According to r2SCAN+SOC, platinum cobalt oxide (PtCoO₂) (R3̄m) (uniaxial strain ε = -1% along [11̄00]) has a density of states N(E) averaged over approximately EF ± 0.2 eV of 0.115 states/eV per atom. According to rMS-RPBEl, Hg1 S1 Sn1 Te1 (P2₁/m) (remark: doubtful: it includes the strain energy of another functional's geometry) has a formation energy of -0.11 eV per atom. According to r2SCAN, calcium magnesium molybdenum oxide (Ca₃MgMo₄O₁₆) (C2) (sheared by +3% between the [001] and [010] axes) (remark: doubtful) has a hole effective mass mh* harmonically averaged over directions of 4.405 m0. At the AM05 level, tetragonal perovskite SnTiO₃ shows an incompressibility of 70 GPa. Measurements on SnTiO3 (R-3) find a bulk modulus of 23 GPa (synchrotron powder diffraction in a diamond anvil cell to 19 GPa). According to WC, NiAuIn (Imma) (-0.8% uniaxial strain along [010]) has a density of states N(E) averaged over approximately EF ± 0.2 eV of 0.485 states/eV per atom, an E(ε) − E(0) of 0.291 meV/atom and a longitudinal stress in uniaxial tension (+) or compression (−) of -0.547 GPa. According to r2SCAN, NiAu4Cu3 (Pmmm) has a ΘD (elastic) of 194.3 K. According to EAM (force field), MoNi₈ intermetallic (I4/mmm) has a lowest optical-branch frequency at the BZ center (negative for an imaginary mode) of 157.0 cm⁻¹. At the MACE-MPA-0 (machine-learned potential) level, beta-Ga2O3 (C2/m) shows a cell volume per atom of 10.9 Å3/atom. In experiments on it, the volume is 10.44 Å³/atom (273 K, diffraction). According to r2SCAN, UCoGa intermetallic (P6̄2m) (remark: doubtful) has a magnetic moment of 0.53 μB/atom. Experiment gives it a saturation moment per atom of 0.2167 μB (spontaneous magnetization). According to MACE-MPA-0 (machine-learned potential), RhCu₅ intermetallic (P3̄m1) has an elastic stiffness constant C44 of 49.98 GPa, a Voigt-Reuss-Hill Poisson ratio ν_VRH of 0.327, an isotropic aggregate VP of 4.896 km s⁻¹, a transverse wave speed cT in a polycrystalline solid of 2.484 km s⁻¹ and a ΘD (elastic) of 356.4 K. According to rVV10, C₉H₃Br₂NO₂S (C2/c) has a Voigt–Reuss–Hill shear modulus of 5.48 GPa, a Young's modulus (Voigt–Reuss–Hill average) of 14.51 GPa and a Voigt-Reuss-Hill Poisson ratio ν_VRH of 0.324. According to vdW-DF3-opt1, CH₄N₂O (P4̄2₁m) (external pressure of 3 GPa) has a hole effective mass mh* harmonically averaged over directions of 4.359 m0.